Computed values

- InAl2Ga2BP6 (Cm, No. 8): PBEsol formation energy -0.27 eV atom⁻¹
- Ir2Ni8Zn (C2/m, No. 12): SevenNet-0 (machine-learned potential) formation energy -0.03 eV atom⁻¹
- CoNiCu6 (P3m1, No. 156): r²SCAN formation energy 0.05 eV atom⁻¹
- Sc4IrNi2Cu (R-3m): PBEsol formation energy -0.59 eV atom⁻¹
- ScAu3O6 (P-1, No. 2): PBEsol formation energy -1.02 eV atom⁻¹
- Mg4Pb4Te3SSe4 (P1, No. 1): LDA (remark: doubtful: it includes the strain energy of another functional's geometry) formation energy -0.80 eV atom⁻¹
- Sr5S4Se (C2/m, No. 12): LDA (remark: doubtful: it includes the strain energy of another functional's geometry) formation energy -2.41 eV atom⁻¹
- HfZrTi2As2 (Cmcm, No. 63): SCAN (remark: doubtful: it includes the strain energy of another functional's geometry) formation energy -1.03 eV atom⁻¹
- Ca4Nb4SnGe3 (Amm2, No. 38): PBEsol formation energy -0.43 eV atom⁻¹
- CuAuSn (I4/mmm, No. 139): HSE06 (remark: doubtful: it includes the strain energy of another functional's geometry) formation energy -0.10 eV atom⁻¹
- LuScO3 (Pnma, No. 62): HSE06 formation energy -3.68 eV atom⁻¹
- MgZr5Zn4 (P4/mmm, No. 123): AM05 (remark: doubtful: it includes the strain energy of another functional's geometry) formation energy -0.16 eV atom⁻¹
- MgBe2Te3 (Cc, No. 9): r²SCAN formation energy -0.62 eV atom⁻¹
- Rb4Cd4O2SeS3 (P1): r²SCAN formation energy -1.18 eV atom⁻¹
- Lu5Sc3C6 (P1, No. 1): AM05 (remark: doubtful: it includes the strain energy of another functional's geometry) formation energy -0.44 eV atom⁻¹
- CaCoO2 (Cmmm): r²SCAN+rVV10 formation energy -2.08 eV atom⁻¹
- Hf4C3N (P4/mmm, No. 123): PBEsol formation energy -1.27 eV atom⁻¹
- AgCu15Al4 (P4/mmm, No. 123): PBEsol formation energy -0.14 eV atom⁻¹
- Zn2Mo3O8 (P6_3mc, No. 186): HSE06 (remark: doubtful: it includes the strain energy of another functional's geometry) formation energy -1.78 eV atom⁻¹
- Hf4Cu4Sn2Si2AsP3 (Fmm2, No. 42): r²SCAN formation energy -0.52 eV atom⁻¹
- LaCuS2 (Pnma, No. 62): r²SCAN+SOC (remark: doubtful: it includes the strain energy of another functional's geometry) formation energy -1.65 eV atom⁻¹
- Mo2AsP2 (Cm, No. 8): HSE06 formation energy -0.48 eV atom⁻¹
- Ti2CSb (P6_3/mmc, No. 194): SOGGA (remark: doubtful: it includes the strain energy of another functional's geometry) formation energy -0.79 eV atom⁻¹
- Mg2SiO4 (Fddd, No. 70): SCAN+rVV10 (remark: doubtful: it includes the strain energy of another functional's geometry) formation energy -3.10 eV atom⁻¹; vs observed: Mg2SiO4 (Pnma): formation enthalpy = -2177 kJ/mol (298 K, Kubaschewski's thermochemical tables)